Calculated properties

Crystal & Symmetry & Case & Theory & Remark & Result & observed \\
\hline
trigonal Hf₃S₂Se₃Te & P3m1 & (0001)-plane biaxial strain: -1.2% & PBE+D3(BJ) & - & volume 23 Å³/atom & - \\
Sn2Si3Ge5 & R3m & - & r2SCAN+rVV10 & - & calculated band gap 0.0 eV & - \\
anatase-type SnO₂ & I4₁/amd & - & GGA-PBEsol & doubtful & volume 14 Å³/atom & SnO2 (P42/mnm): volume = 11.97 Å³/atom (diffraction) \\
orthorhombic RuTiO₄ & Pmn2₁ & uniaxial [001] strain of -0.75% & GGA-PBEsol & - & lattice constant a 3.013 Å; lattice constant b 9.109 Å; lattice constant c 4.529 Å; density 5.690 g/cm³; mean distance to the nearest neighbour 1.942 Å; shortest distance from O to its first shell of neighbours 1.906 Å & - \\